Computed values

| formula | space group | case | method | remark | result | lab value |
|---|---|---|---|---|---|---|
| Ti$_3$O$_4$ | P1 | - | r2SCAN+U | - | compression modulus 142 GPa | - |
| Cu2WO4 | C2/c | - | HSE06 hybrid DFT | - | calculated minimum direct energy gap 2.95 eV | Cu2WO4 (P1): band gap = 1.97 eV (powder, diffuse reflectance) |
| NaSrLaW$_3$O$_{12}$ | I-4 | ion: Mn2+ | r2SCAN+U, scaled to measurement | - | Mn²⁺ luminescence energy from r2SCAN+U 2.27 eV | - |
| AgC4N3 | Ima2 | - | r2SCAN+D4 | - | volume per atom 15.1 Å3/atom | - |
| BaPb$_3$Co$_5$Mn$_3$F$_{24}$(01-1) surface | P1 | - | r2SCAN meta-GGA | - | surface energy σ 0.55 J/m^2 | - |
| BiScO4 | P2/c | - | HSE06+D3 | - | net spin moment 0.00 Bohr magnetons per atom | - |
| GaHfSe$_3$ | P-3m1 | - | r2SCANh | - | formation energy per atom -1.25 eV per atom | - |
| Na$_3$LiMg(SO$_4$)$_3$ | Ia-3 | - | r2SCAN meta-GGA | with most of the surface rearranged | equilibrium crystal shape (ECS) flatness 1; equilibrium crystal shape (ECS) elongation 1 | - |
| FeCo7Cu2Te2 | P-3m1 | (0001) surface | r2SCAN meta-GGA | - | surface energy σ 0.06 J/m^2 | - |
| Cd2SiO4 | R-3 | (11-20) surface | r2SCAN+rVV10 | - | IP 7.11 eV | - |
| Sc2Te3 | C2/m | - | r2SCAN+rVV10 | - | shear elastic modulus 26 GPa; elastic modulus (E) 66 GPa | - |
| RaHfO$_3$ | Pm-3m | - | RPA on RPBE's orbitals, for r2SCAN's lowest face | - | E$_{surf}$ (RPA) 1.29 J/m^2 | - |
| WMoB8 | P-6m2 | - | r2SCAN meta-GGA | - | shear elastic modulus 227 GPa; elastic modulus (E) 544 GPa | - |
| KYO$_2$ | R-3m | - | r2SCAN+rVV10 | - | shear elastic modulus 57 GPa; elastic modulus (E) 142 GPa | - |
| Ba$_2$PbZrO$_6$(01-18) surface | R-3 | - | r2SCAN meta-GGA | - | surface energy σ 1.14 J/m^2 | - |
| CaLu$_2$ZrTe$_6$ | C2/m | - | r2SCAN+rVV10 | - | theoretical density 6.22 g/cm^3; E$_{compound}$ − E$_{competing}$ phases 24 meV per atom; cohesive energy 4.69 eV per atom | - |
| ScZr$_3$C$_3$Br$_2$ | P2/c | - | r2SCAN meta-GGA | - | volume per atom 17.1 Å3/atom | - |
| Sc$_6$Zr$_{14}$CdB$_{38}$Bi | P3m1 | - | r2SCAN meta-GGA | - | net spin moment 0.00 Bohr magnetons per atom | - |
| Cu$_2$BeSiSe$_2$S$_2$(010) surface | Pc | - | the study of adsorption in HSE06 (starting from r2SCAN's structures) | - | adsorption energy E$_{ads}$ of CO calculated with the HSE06 hybrid functional -0.50 eV | - |
| Co3PtN | Pm-3m | - | r2SCAN meta-GGA | - | compression modulus 229 GPa | - |
| Mn$_2$Co$_3$Ge(11-21) surface | P-3m1 | - | r2SCAN meta-GGA | - | surface energy σ 2.31 J/m^2 | - |
| TlBiSn$_6$Te$_8$ | Fm-3m | - | HSE06 hybrid DFT | without spin-orbit coupling | calculated energy band gap 0.26 eV | - |
| NiAs-type niobium(II) sulfide | - | - | r2SCAN meta-GGA | - | compression modulus 187 GPa | - |
| Ba$_4$IrO$_6$ | R-3c | - | r2SCAN meta-GGA | - | equilibrium crystal shape (ECS) elongation 1.34; equilibrium crystal shape (ECS) flatness 1; percentage area of the main crystallographic form in the equilibrium habit 39 %; weighted surface energy γ̄ (Wulff shape) 0.78 J/m^2; formation energy E$_f$ of 5 nm NPs -2.274 eV per atom; Wulff crystal sphericity 0.93 | - |